DFT results

hexagonal-diamond Ge (P63/mmc), +1.6% uniaxial strain along [11-20] by Tersoff (force field) => volume 22.9 Å³ per atom; vs measured: unstrained Ge (Fd-3m): volume 22.64 Å³/atom (298 K, diffraction)